When LiCuAl2Se4 in I-42m is calculated with WC, the average volume per atom is 22 Å³/atom.

We ran MS-PBEl on GaBP2 in P3m1 (+2% uniaxial strain along [1-100]) (remark: doubtful: the cell may not be fully relaxed) and found that its strain-induced change in total energy is 3.154 meV/atom and its σ_uniaxial (tensile > 0) is 3.591 GPa.

When NaYOsH6 in F-43m is calculated with HLE16 (remark: doubtful), the harmonic mean of the directional hole effective masses is 7.464 m_0.

When Pt7Ni in Fm-3m (-1% biaxial strain in the (001) plane) is calculated with r²SCAN, the softest optical mode frequency at q = 0 (negative if unstable) is 76.86 cm⁻¹.

When ordered In0.5Al0.5S0.5Se0.5 in Pm is calculated with rev-vdW-DF2, the conduction-band effective mass is 0.17 m_0.

When ordered ZrNbAl0.75Ga0.25 in Amm2 is calculated with SOGGA11, the density of states N(E) averaged over approximately E_F ± 0.4 eV is 0.854 states/eV per atom.

When D03 Fe3Ga in Fm-3m is calculated with rMS-RPBEl, the average volume per atom is 12 Å³/atom. In experiments on Fe3Ga (Pm-3m), the volume is 12.45 Å³/atom (diffraction).

We ran PET-MAD-S 1.6+D3(BJ) (machine-learned potential) on InAl2P2As in P3m1 and found that its average volume per atom is 23 Å³/atom.

We ran TM on TaMo2Mn in Immm and found that its calculated bandgap is 0.0 eV.

When NiAgTe in F-43m is calculated with PET-OMat-S (machine-learned potential), the E_f is 0.0 eV/atom.

When InBN2 in P-4m2 is calculated with PBEsol, the θ_D from elastic constants is 650.8 K.

When ZrMo2SiC4 in P3m1 is calculated with PBEsol, the softest optical mode frequency at q = 0 (negative if unstable) is 83.31 cm⁻¹.